1. trigonal Ti3TaGa2N2 (space group P3m1, No. 156): DFT-r2SCAN heat of formation -1.19 eV/atom
2. cubic TaNbMo2 (space group Fm-3m, No. 225): DFT-r2SCAN average electron speed at the Fermi level 7.550 10⁵ m/s, direction-averaged Drude plasma frequency 8.100 eV, mean ρ0 × λ over crystal directions 6.764 10⁻¹⁶ Ω m², energy relative to the P4/mmm phase 1.56 meV/atom
3. trigonal TaWTi2S8 (space group P3m1, No. 156): r2SCAN+D3(BJ) (remark: without LO-TO splitting) ω_max(Γ) 421 cm-1
4. monoclinic Cd2Hg3STe4 (space group Cm, No. 8): Stillinger-Weber (force field) lowest zone-center optical phonon frequency (negative if imaginary) 37.76 cm-1
5. cristobalite-like GeSe2 (space group I-42d, No. 122): WC calculated minimum direct band gap 1.541 eV; vs lab value: GeSe2 (P21/c): band gap = 2.5 eV (crystalline)
6. trigonal Y2HfAs3 (space group P-3m1, No. 164): DFT-HSE06 bulk elastic modulus 98 GPa
7. tetragonal K2CdSnO4 (space group I-4, No. 82): MACE-MPA-0 (machine-learned potential) (remark: doubtful: it relaxed to a cell whose proportions differ from the given one's by over 8%; without LO-TO splitting) ω_max(Γ) 620 cm-1
8. L12 TiAl3 (space group Pm-3m, No. 221): TPSS cell volume per atom 15.5 A^3/atom
9. triclinic CdHg5S4Se2 (space group P1, No. 1): rVV10 directional harmonic mean hole mass ⟨1/mh*⟩⁻¹ 0.834 m₀, Hill shear modulus 14.08 GPa, Hill-averaged Young's modulus 36.36 GPa, ω_max(Γ) of the simulation cell 320.6 cm-1, mixing enthalpy with respect to C2 Hg3S2Se and C2 Cd3S2Se 2.302 meV/atom, ν (Hill average) 0.291
10. monoclinic Sr2AgAuO4 (space group C2/m, No. 12): DFT-HSE06 calculated electronic band gap 2.78 eV
11. cubic NbRh3 (space group Pm-3m, No. 221), (110) plane strained biaxially by +3%: DFT-r2SCAN cell volume per atom 15.1 A^3/atom; vs lab value: unstrained NbRh3 (Pm-3m): volume = 14.34 Å³/atom (diffraction)
12. rhombohedral In2Al3As2Sb3 (space group R3m, No. 160): DFT-PBEsol (remark: doubtful: the gap is so narrow that the bands may be inverted) electron effective mass 0.03 m₀